Computed values

orthorhombic CO (space group Pnma) by HSE06+D3 => V/N 22.0 A^3/atom
monoclinic C₂₀H₂₈Br₂O₄ (space group P2₁/c) by r²SCAN+D3(BJ) => V/N 9.5 A^3/atom [lab value: volume 9.72 Å³/atom (100 K, diffraction)]
CsVCl6 (space group C2/m) by HISS => V/N 32.6 A^3/atom
D023 Pd₃In by PET-OMAD-S (machine-learned potential) => V/N 15.6 A^3/atom
MnRhPtNi (space group Pmmm) by SevenNet-0 (machine-learned potential) => V/N 13.3 A^3/atom
orthorhombic WCrMn (space group Imma) by PBEsol => V/N 12.4 A^3/atom
monoclinic TeAsI (space group P2₁/m), (100)-plane biaxial strain: +2.4% by HSE06+D3 => V/N 33.9 A^3/atom
Ca4Sb2S (space group I-42d), +1% biaxial strain in the (001) plane by r2SCAN => V/N 28.9 A^3/atom
Cu6InSn (space group P-6m2), +0.75% biaxial strain in the (0001) plane by r2SCAN => V/N 14.1 A^3/atom
V4Mo3 (space group I4/mmm) by PBEsol => V/N 13.9 A^3/atom
tetragonal SrZn₃Ga (space group I4mm), (110)-plane biaxial strain: +0.75% by WC => V/N 19.1 A^3/atom
TiTa2Mo (space group Immm) by rMS-RPBEl => V/N 17.0 A^3/atom
monoclinic H₃PO₄ (space group Cm) by HSE06+D3 => V/N 9.5 A^3/atom [lab value: H3PO4 (P212121): volume 8.80 Å³/atom (293 K, diffraction)]
monoclinic KAgCl₃ (space group C2/c) by PBEsol => V/N 27.7 A^3/atom
Heusler HfCo₂Sn by PBEsol => V/N 14.6 A^3/atom [lab value: volume 15.03 Å³/atom (diffraction)]
Ta2V3W (space group R-3m), +1% biaxial strain in the (11-20) plane by r2SCAN => V/N 15.6 A^3/atom
Ta2Mo4C3 (space group C2/m), -2.4% biaxial strain in the (001) plane by MACE-MPA-0 (machine-learned potential) => V/N 12.6 A^3/atom
CaZn2S3 (space group C2/m) by r2SCAN => V/N 18.5 A^3/atom
AsFCl2 (space group Cm), at 4 GPa by r²SCAN+D3(BJ) (remark: doubtful: it relaxed to a cell whose proportions differ from the given one's by over 8%) => V/N 20.6 A^3/atom
tetragonal BaAuSeF (space group P4/nmm) by PBEsol => V/N 21.2 A^3/atom
triclinic C₁₂H₁₂N₂Te₂ (space group P1̄), +1.5% [001] uniaxial strain by r²SCAN+rVV10 => V/N 11.3 A^3/atom [lab value: unstrained C12H12N2Te2 (P-1): volume 11.63 Å³/atom (93 K, diffraction)]
orthorhombic V₄Pd (space group Fmmm) by MEAM (force field) => V/N 14.1 A^3/atom
Ba2Sc2O5 (space group P4/mmm), at 20 GPa by rigid-ion Morse (force field) => V/N 13.9 A^3/atom
orthorhombic SnClF₃ (space group Cmcm), at a pressure of 4 GPa by MACE-MPA-0+D3(BJ) (machine-learned potential) => V/N 17.0 A^3/atom
monoclinic PtAgCu₂ (space group P2/m) by EAM (force field) => V/N 13.6 A^3/atom
hexagonal Ba₃Mg₃In₂Ga (space group P6̄2m), (112̄0)-plane biaxial strain: +3% by PBEsol => V/N 32.1 A^3/atom
tetragonal NpPt₂Ge₂ (space group I4/mmm) by HSE06 (remark: not the ground state; doubtful: it relaxed to a cell whose proportions differ from the given one's by over 8%) => V/N 19.0 A^3/atom
tetragonal RbCuGe₂ (space group P4₂/mmc) by r2SCAN (remark: doubtful: two programs disagree under PBEsol) => V/N 42.4 A^3/atom
cubic Co₃GaC (space group Pm3̄m) by BLYP => V/N 11.0 A^3/atom
orthorhombic CO₂ (space group Pbcn), at a pressure of 4 GPa by r²SCAN+D3(BJ)-ATM => V/N 11.5 A^3/atom [lab value: CO2 (Pa-3) at ambient pressure: volume 14.82 Å³/atom (150 K, diffraction)]
Ru3Ge4 (space group R-3m) by r2SCAN => V/N 16.1 A^3/atom
monoclinic SnSeTe (space group C2/m), (100)-plane biaxial strain: -0.5% by PBEsol => V/N 27.3 A^3/atom